DFT results

Within PBE+D4, S substituting for Cl in LiCl [R-3m] (under +1% of biaxial strain in the (111) plane, 3.7% S) is found to have a net magnetic moment of the simulation cell (spin only) of 1 μB and a maximum site-projected spin moment of 0.852 μB.
The (110) surface of MgHf2N3I [P4/mmm] (9.0 Å film) was studied in LDA (remark: doubtful: it includes the strain energy of another functional's geometry), where its surface energy γ equals 1.1 J/m².
the (001) HfTa2C3 surface [Immm, No. 71] (9.6-Å-thick slab) was studied in r2SCAN, where its density of states N(E) averaged over approximately E_F ± 0.2 eV equals 0.342 states/eV per atom.
Cl substituting for S (site 3 of 3) in SnSSe [P3m1] (1 in 12) was studied in PET-OMat-S+D3(BJ) (machine-learned potential), where its substitution energy equals -0.7 eV.
A sheet of 2H-CdI2 [P-3m1] (4 layers) was studied in LDA, where its computed smallest direct gap equals 2.281 eV. Measurements on CdI2 (P63mc) find a smallest direct gap of 3.8 eV (at an unstated temperature, by optical reflectivity, on a single crystal).
the (100) ordered PbS0.2Se0.8 surface [Immm, No. 71] (8.7-Å-thick slab) was studied in HSE06, where its ionization potential equals 5.2 eV.
Within r2SCAN, BiTe [P-3m1] is found to have a computed HOMO-LUMO gap of 0.138 eV.
Within PET-OMat-S (machine-learned potential), the (001) Mo2CoS4 surface [C2/m, No. 12] (16.1-Å-thick slab) is found to have a surface energy γ of 1.8 J/m².
Within HSE06@PBE, the (100) InGaAlAs3 surface [Imm2, No. 44] (4.1-Å-thick slab) is found to have an electron affinity χ of 3.4 eV.
ordered ZnSe0.5S0.5 [P-4m2, No. 115] was studied in r2SCANh (remark: doubtful: it includes the strain energy of another functional's geometry), where its enthalpy of mixing ΔH_mix from the F-43m end members ZnS and ZnSe equals 8.092 meV/atom.
Within PBE, a chlorine-for-sulfur substitution (next to 3 Hf) in ordered Hf0.5Zr0.5SSe [P3m1, No. 156] (+1% (0001) epitaxial strain, dopant fraction 1/8) (remark: doubtful) is found to have a net magnetic moment of the simulation cell (spin only) of 0.000 μB and a maximum site-projected spin moment of 0.000 μB.
ordered Li2AuSi0.5Sn0.5 [R3m, No. 160] was studied in PBEsol, where its unit-cell edge length a equals 4.412 Å and its cell length c equals 21.76 Å.
Within revPBE, L12 Pt3Fe (remark: doubtful) is found to have a density of states N(E) averaged over approximately E_F ± 0.4 eV of 0.977 states/eV per atom and a degree of spin polarisation around E_F of -32.52 %.
Within PBEsol, a neutral lead vacancy defect (5-fold site) in Pb2GeS4 [P21/c, No. 14] (supercell of 28 atoms) is found to have an average displacement of first-nearest-neighbor atoms away from the defect site of 0.063 Å and a largest displacement magnitude among host-lattice atoms of 0.229 Å.
Within LDA, As [Cmce] is found to have a density of states N(E) averaged over approximately E_F ± 0.2 eV of 0.081 states/eV per atom.
Al6As2PSb3 [Cm, No. 8] was studied in PBE+D3(BJ), where its directional harmonic mean hole mass ⟨1/m_h*⟩⁻¹ equals 0.214 m0 and its enthalpy of mixing ΔH_mix from the R3m end members Al2AsSb and Al2PSb equals -0.661 meV/atom.
Mg4AlSb [R-3m] was studied in PET-MAD-S 1.6 (machine-learned potential) (remark: without LO-TO splitting), where its highest optical phonon frequency at Γ equals 317 cm-1.
the (11-20) AlB2P3 surface [P3m1, No. 156] (5.1-Å-thick slab) was studied in r2SCAN (remark: doubtful: it includes the strain energy of another functional's geometry), where its surface energy γ equals 1.2 J/m².
the (001) scheelite-type YVO4 surface [I41/a, No. 88] (11.3-Å-thick slab) was studied in PBE, where its ionization potential equals 7.3 eV.
Within PBE, Ti3Co3Si2Ge [P-6, No. 174] is found to have a density of states N(E) averaged over approximately E_F ± 0.4 eV of 0.780 states/eV per atom, a degree of spin polarisation around E_F of 2.40 %, a maximum site-projected spin moment of 0.132 μB and an enthalpy of mixing ΔH_mix from the P-62m end members TiCoGe and TiCoSi of -6.906 meV/atom.
Mn2Co3Ni3 [P-4m2] was studied in PBE, where its heat of formation equals 0.0 eV atom⁻¹.
Within LDA, ordered Ta0.5Nb0.5C [P-6m2, No. 187] is found to have a cell volume per atom of 11 Å3/atom.
Zn substituting for Co in P2-NaCoO2 [P63/mmc] (1 in 8) was studied in AM05 (remark: doubtful: it includes the strain energy of another functional's geometry), where its substitution energy equals -0.4 eV.
Within r2SCAN+rVV10, a 2D sheet of Zr3SnS8 [P-3m1, No. 164] (3-layer stack) is found to have an ionization potential of 6.9 eV.